Task: estimate the r2SCAN+rVV10 result for GeAs2Te4 [R-3m].
Answer: frequency of the lowest-lying optic mode at the zone centre -64 cm⁻¹ and highest optical phonon frequency for q → 0 including the nonanalytic term 197 cm⁻¹

Q: What does r2SCAN give for Li2SrCrN3 [Pbca]?
A: The volume is 12 A^3/atom.
Measurements on it find a volume of 12.65 Å³/atom (diffraction).

Task: estimate the r2SCAN result for AgTlK2F6 [P21/c].
Answer: formation energy per atom -2.3 eV/atom

Q: What does r2SCAN give for FeBaO3 [P63mc]?
A: The calculated density is 6.19 g/cm3 and the cohesive energy per atom is 5.28 eV/atom.
Measurements on FeBaO3 (perovskite type) find a density of 6.303 g/cm³ (X-ray cell volume).

Q: What does PBE give for TiCr2O4F2 [P42/mnm]?
A: The magnetization M is 0.0 μ_B/atom.

Q: What does r2SCAN give for NbLuRa2O6 [P63mc]?
A: The volume is 16 A^3/atom.

Q: What does r2SCAN+rVV10 give for VCl4 [P-43m]?
A: The magnetization M is 0.0 μ_B/atom.

Task: estimate the r2SCAN+rVV10 result for AlHSe [P-1].
Answer: formation energy per atom -0.6 eV/atom

Task: estimate the r2SCAN+rVV10 result for CdCsBr3 [Imma].
Answer: formation energy per atom -1.5 eV/atom
As measured, CdCsBr3 (P63/mmc) has a formation enthalpy of -743 kJ/mol (powder, 298.1 K, solution calorimetry).

Q: What does r2SCAN give for TcSb [Pnma]?
A: The calculated density is 9.91 g/cm3, the cohesive energy per atom is 4.33 eV/atom and the DOS(E_F) is 0.86 per eV per atom.

Task: estimate the r2SCAN+D4 result for SiH2F2 [Fmm2].
Answer: volume 13 A^3/atom

Q: What does HSE06 give for BaGaH4 [C2/m]?
A: The magnetization M is 0.0 μ_B/atom.

Q: What does r2SCAN+U give for H3OVBr3 [P63]?
A: The magnetization M is 0.0 μ_B/atom.

Task: estimate the vdW-DF3-opt2 result for Cs2NaAlP2 [Ibam].
Answer: calculated density 3.70 g/cm3 and formation energy with respect to competing phases -65 meV/atom

Task: estimate the r2SCAN+rVV10 result for (H3O)Br·H2O [Cm].
Answer: calculated electronic band gap 4.4 eV

Task: estimate the r2SCAN result for GeF2 [P212121].
Answer: volume 16 A^3/atom
Experimentally, it has a volume of 16.73 Å³/atom (diffraction).